DFT results

When rhombohedral potassium iodate is calculated with HSE, the calculated minimum vertical gap between the valence and conduction bands is 3.95 eV, the calculated Eg^SOC is 3.76 eV, the theoretical density is 3.85 g/cm³ and the energy above the convex hull of competing phases is 7 meV/atom. Experimentally, KIO3 (P1) has an optical gap of 4.02 eV (single crystal, 298 K, optical absorption edge). Experimentally, KIO3 (triclinic, P1) has a density of 3.89 g/cm³.
When KBiP2S6 [P21] is calculated with r²SCAN+rVV10, the calculated minimum vertical gap between the valence and conduction bands is 2.57 eV. In the lab, it shows a band gap of 2.3 eV (powder, 295 K, UV-vis diffuse reflectance).
We ran HSE on tetragonal Li2CdGeTe4 [#82] and found that its calculated minimum vertical gap between the valence and conduction bands is 2.05 eV.
When monoclinic Hg3Cl2 [#12] is calculated with HSE, the calculated minimum vertical gap between the valence and conduction bands is 1.53 eV.
When Li5VOF5 [P4/mmm] is calculated with r²SCAN+U, the calculated minimum vertical gap between the valence and conduction bands is 2.73 eV.
We ran HSE on monoclinic PbScBr4F [#12] and found that its calculated minimum vertical gap between the valence and conduction bands is 3.93 eV.
We ran HSE on tetragonal bismuth niobate [#88] and found that its calculated minimum vertical gap between the valence and conduction bands is 4.34 eV and its theoretical density is 7.58 g/cm³. When BiNbO4 (P-1) is measured, the band gap is 3.36 eV (powder, diffuse reflectance). When BiNbO4 (phase not stated) is measured, the density is 7.297 g/cm³ (from XRD lattice parameters).
We ran GGA-PBEsol on monoclinic GeB5O7F3 [#9] and found that its calculated minimum vertical gap between the valence and conduction bands is 5.44 eV.
We ran HSE on orthorhombic PbZn2PI3 [#38] and found that its calculated minimum vertical gap between the valence and conduction bands is 2.15 eV.
We ran HSE on Rb7CaLu6F27 [Immm] and found that its calculated minimum vertical gap between the valence and conduction bands is 8.14 eV.
We ran HSE on Ga2Sb2Te5 [P3m1] and found that its calculated minimum vertical gap between the valence and conduction bands is 0.70 eV.
We ran HSE on rhombohedral InGeBr3 [#148] and found that its calculated minimum vertical gap between the valence and conduction bands is 3.35 eV.
When orthorhombic GaAl2AsS3 [#25] is calculated with HSE, the calculated minimum vertical gap between the valence and conduction bands is 2.87 eV.
We ran HSE on monoclinic CsTa2O5(OH) [#9] and found that its calculated minimum vertical gap between the valence and conduction bands is 5.39 eV and its calculated Eg^SOC is 5.13 eV.
We ran HSE on beta-InGaO3 and found that its calculated minimum vertical gap between the valence and conduction bands is 3.50 eV, its theoretical density is 6.26 g/cm³ and its energy above the convex hull of competing phases is -9 meV/atom. In experiments on it, the band gap is 3.3 eV (β-Ga2O3 type, approximate).
When AgCdGaTe3 [Cm] is calculated with HSE06+D3, the calculated minimum vertical gap between the valence and conduction bands is 0.84 eV, the theoretical density is 6.07 g/cm³ and the energy above the convex hull of competing phases is 24 meV/atom.
We ran HSE on rhombohedral RhSn3PO4 [#146] and found that its calculated minimum vertical gap between the valence and conduction bands is 1.19 eV.
We ran HSE on tetragonal Cs3YF6 [#139] and found that its calculated minimum vertical gap between the valence and conduction bands is 7.32 eV.
When Sb2S3 [P21/m] is calculated with HSE, the calculated minimum vertical gap between the valence and conduction bands is 1.48 eV. Experiment gives Sb2S3 (Pnma) a smallest direct gap of 1.72 eV (single crystal, optical absorption).
We ran HSE on tetragonal ZnAu2SiSe4 [#82] and found that its calculated minimum vertical gap between the valence and conduction bands is 0.88 eV.
When Ca5AsCl7 [R-3m] is calculated with HSE, the calculated minimum vertical gap between the valence and conduction bands is 3.49 eV.
We ran HSE on CsBa2SnS4Cl [I4/mcm] and found that its calculated minimum vertical gap between the valence and conduction bands is 3.44 eV.
We ran HSE on monoclinic Rb3GeS3 [#12] and found that its calculated minimum vertical gap between the valence and conduction bands is 3.42 eV.
When trigonal LuTiTaO6 [#143] is calculated with HSE, the calculated minimum vertical gap between the valence and conduction bands is 5.14 eV, the theoretical density is 7.61 g/cm³ and the energy above the convex hull of competing phases is 26 meV/atom.